DFT results

With GGA-PBEsol, we obtain for RbLiPtF6 (P-31m) a highest phonon frequency at q = 0 for the cell used in the calculation of 460.6 cm-1 and a relative energy E_rel (reference: P312 ordering) of 555.9 meV per atom.
Experiment gives Ti2P (P-62m) a volume of 14.75 Å³/atom (diffraction). Calculations on Ti2P (Pnma, no. 62) with PET-OMat-S (machine-learned potential) yield an average volume per atom of 14.8 Å3/atom.
Calculations on Sn2HfPbO6 (P4mm, no. 99) with GW (G₀W₀@r2SCAN) yield a calculated direct band gap of 3.410 eV.
Calculations on V2MoO8 (Cmm2, no. 35) (+1.5% uniaxial deformation along [100]) with DD-r2SCANH yield a calculated direct band gap of 2.681 eV.